Q: What does PBE+D3(BJ) give for ordered Hf<sub>0.5</sub>Zr<sub>0.5</sub>Se<sub>2</sub> (#164) (-1% biaxial strain parallel to (0001)) (remark: without LO-TO splitting)?
A: The maximum zone-center phonon frequency (no LO-TO splitting) is 264 cm-1.

Q: What does Stillinger-Weber (force field) give for Cd<sub>4</sub>Zn<sub>2</sub>S<sub>5</sub>Te (#156) (at p = 1 GPa) (remark: without LO-TO splitting)?
A: The maximum zone-center phonon frequency (no LO-TO splitting) is 446 cm-1.

In the lab, unstrained Te (P3221) shows a highest zone-centre phonon of 141 cm⁻¹ (Raman at room temperature).
Q: What does PBEsol give for trigonal tellurium (#152) (+1.2% uniaxial deformation along [1-100]) (remark: without LO-TO splitting)?
A: The maximum zone-center phonon frequency (no LO-TO splitting) is 126 cm-1.

Task: estimate the PET-MAD-S 1.6+D3(BJ) (machine-learned potential) result for Hf<sub>3</sub>S<sub>4</sub>Se<sub>2</sub> (#156) (remark: without LO-TO splitting).
Answer: maximum zone-center phonon frequency (no LO-TO splitting) 321 cm-1

Q: What does optB88-vdW give for PbSn<sub>4</sub>S<sub>5</sub> (#139) (remark: without LO-TO splitting)?
A: The maximum zone-center phonon frequency (no LO-TO splitting) is 213 cm-1.

Q: What does PET-OMAD-S (machine-learned potential) give for HfSi<sub>2</sub>C<sub>2</sub>Sn (#44) (remark: without LO-TO splitting)?
A: The maximum zone-center phonon frequency (no LO-TO splitting) is 851 cm-1.

Q: What does EAM (force field) give for PtNiAgCu<sub>5</sub> (#25) (remark: without LO-TO splitting)?
A: The maximum zone-center phonon frequency (no LO-TO splitting) is 261 cm-1.

Task: estimate the PBEsol result for TaNb<sub>3</sub>As<sub>2</sub>Bi<sub>2</sub> (#25) (remark: without LO-TO splitting).
Answer: maximum zone-center phonon frequency (no LO-TO splitting) 249 cm-1

Task: estimate the PBE result for MoRh (#166) (+1% biaxial strain parallel to (0001)) (remark: without LO-TO splitting).
Answer: maximum zone-center phonon frequency (no LO-TO splitting) 177 cm-1

Task: estimate the PET-MAD-S 1.6 (machine-learned potential) result for cesium hexafluorostannate (#225) (remark: without LO-TO splitting).
Answer: maximum zone-center phonon frequency (no LO-TO splitting) 552 cm-1

Q: What does PBEsol give for RhCo (#187) (-1.2% biaxial strain parallel to (10-10)) (remark: without LO-TO splitting)?
A: The maximum zone-center phonon frequency (no LO-TO splitting) is 298 cm-1.

Experiment gives Mg2Sn (Fm-3m) a highest zone-centre phonon of 221 cm⁻¹ (antifluorite, ceramic, 300 K, Raman spectroscopy).
Task: estimate the vdW-DF-C09 result for antifluorite magnesium stannide (remark: without LO-TO splitting).
Answer: maximum zone-center phonon frequency (no LO-TO splitting) 250 cm-1

Task: estimate the SevenNet-0 (machine-learned potential) result for TaIrCo2 (P4/mmm) (remark: without LO-TO splitting).
Answer: maximum zone-center phonon frequency (no LO-TO splitting) 186 cm-1

Q: What does PBE give for ordered Hg<sub>0.5</sub>Zn<sub>0.5</sub>Te (#115) (+3% biaxial strain in (110), no Poisson relaxation) (remark: without LO-TO splitting)?
A: The maximum zone-center phonon frequency (no LO-TO splitting) is 151 cm-1.

Task: estimate the LDA result for MgPb (#123) (remark: doubtful; without LO-TO splitting).
Answer: maximum zone-center phonon frequency (no LO-TO splitting) 184 cm-1

Q: What does PBE give for copper monotelluride (#216) (remark: without LO-TO splitting)?
A: The maximum zone-center phonon frequency (no LO-TO splitting) is 177 cm-1.